Calculated properties

[Boltzmann equation in r²SCAN+rVV10] AlGeSe (R-3m) (remark: relaxed again to a c axis 6% shorter than its try's): share of the lattice thermal conductivity that is tunnelling between modes at 300 K by the Boltzmann equation in r2SCAN = 0.24 %, mean width of the phonons, as a share of their frequency, at 300 K by the Boltzmann equation in r2SCAN = 0.57 %
[HSE06, on the structure from r²SCAN+U] Fe5O16P4 (P-1): electronic permittivity = 3.38
[the Bethe-Salpeter equation for an X-ray absorption spectrum (on r²SCAN's bands)] monoclinic indium germanate (remark: at one of O's 3 sites): cross-section at the first peak of the O K edge by the Bethe-Salpeter equation = 1.94 Mb
[DFT-r2SCAN] F12KPd4 (R-3): formation energy = -1.6 eV per atom
[r²SCAN+rVV10] Na2C2O4 (P21/c): formation energy = -1.7 eV per atom [measured: formation enthalpy = -1323 kJ/mol (powder, 298.15 K, solution calorimetry)]
[r²SCAN+rVV10, harmonic] CaZnS2 (Pmn21): lowest phonon among the waves that double the cell (negative if imaginary) by r2SCAN = 45 cm⁻¹, highest phonon at Γ without the LO shift by r2SCAN = 367 cm⁻¹, lowest optical phonon at Γ (negative if imaginary) by r2SCAN = 76 cm⁻¹, mean phonon frequency by r2SCAN = 198 cm⁻¹, zero-point energy by r2SCAN = 36.8 meV per atom, ratio of the lowest phonon gap's upper edge to its lower (1 if there is no gap) by r2SCAN = 1
[r²SCAN+U+rVV10] CoSb(PO4)2 (P-1): shear modulus = 38 GPa, Young's modulus = 96 GPa
[DFT-HSE06] FO3V2 (Cmcm) (remark: without scattering by spins): lattice thermal conductivity along a at 300 K by the Boltzmann equation in HSE06 = 21.57 W/(m K), lattice thermal conductivity along b at 300 K by the Boltzmann equation in HSE06 = 12.31 W/(m K), lattice thermal conductivity along c at 300 K by the Boltzmann equation in HSE06 = 24.50 W/(m K), mean lattice thermal conductivity with one isotope of each element at 300 K by the Boltzmann equation in HSE06 = 19.47 W/(m K), lattice thermal conductivity in its best direction at 300 K by the Boltzmann equation in HSE06 = 24.50 W/(m K)
[the Boltzmann equation for a metal (r²SCAN, scaled by Ziman's formula, with PBEsol's spin-orbit correction)] AlHf2Si (Amm2): phonon-limited resistivity at 77 K by Ziman's formula in r2SCAN, with any correction for spin-orbit coupling = 3.18 μΩ cm
[DFT-r2SCAN] O18Ti11 (P1), (001)-oriented surface: surface energy = 1.2 J/m²
[linear response in r²SCAN] Cu4Rh (I4/m): electron-phonon coupling λ in r2SCAN, with any correction for spin-orbit coupling = 0.11
[DFT-r2SCAN] GeRa2 (Pnma), (100)-oriented surface: surface energy = 0.5 J/m²
[DFT-HSE06] Sr3CaHf4O12 (Pm): theoretical least direct gap = 5.91 eV, theoretical band gap with spin-orbit coupling = 5.81 eV
[r²SCAN+rVV10] silver thioarsenate (Ag3AsS4) (Pmn21): formation energy = -0.1 eV per atom
[Boltzmann equation in PET-MAD, on a structure that the potential relaxed and DFT didn't, with Mo's mass set to 127.6] In2MoO6 (P42/mnm), temperature: 300, mass of: Mo, mass: 127.6: share of the lattice thermal conductivity that is tunnelling between modes at 300 K by the Boltzmann equation in a learned potential, with one element's mass changed = 8.08 %, share of the heat-carrying phonons' scattering that is by four-phonon collisions at 300 K by the Boltzmann equation in a learned potential, with one element's mass changed = 7.1 %, free path beyond which half of the heat is carried at 300 K by the Boltzmann equation in a learned potential, with one element's mass changed = 20.4 nm, lattice thermal conductivity along a at 300 K by the Boltzmann equation in a learned potential, with one element's mass changed = 9.06 W/(m K), lattice thermal conductivity along b at 300 K by the Boltzmann equation in a learned potential, with one element's mass changed = 9.06 W/(m K), lattice thermal conductivity along c at 300 K by the Boltzmann equation in a learned potential, with one element's mass changed = 7.65 W/(m K)
[DFT-HSE06] In4PSb3 (Pmm2): net magnetic moment = 0.0 μB per atom
[r²SCAN+U] triclinic nickel metavanadate, (010)-oriented surface: surface energy = 0.5 J/m²
[r²SCAN, from the Fermi surface] HfNTi (Cmmm): mean plasma frequency = 3.75 eV
[DFT-r2SCAN] Hf2Ni (I4/mcm), (211)-oriented surface, spin polarization neglected: work function = 4.1 eV
[DFT-r2SCAN] CoGaMn (P-3m1): shear modulus = 65 GPa, Young's modulus = 168 GPa
[DFT-HSE06] CuLuO2 (R-3m): theoretical band gap = 3.9 eV
[G₀W₀@r²SCAN (with r²SCAN's spin-orbit coupling added)] MgBe2Se3 (Cc): theoretical least direct gap by G0W0 with spin-orbit coupling = 4.66 eV, theoretical excess of the least direct gap over the band gap by G0W0 with spin-orbit coupling = 0.37 eV
[Meep, on r²SCAN] CoNbSi (Pnma): wire-grid extinction ratio at 365 nm = 33.1 dB, wire-grid transmittance at 365 nm = 65 %
[phonons alone in r²SCAN, at 300 K] N4Y3Zr2 (C2/m), spin-orbit: if heavy: phonon-limited resistivity at 300 K = 58.14 μΩ cm, mean free path of electrons at 300 K in r2SCAN, with any correction for spin-orbit coupling = 5.7 nm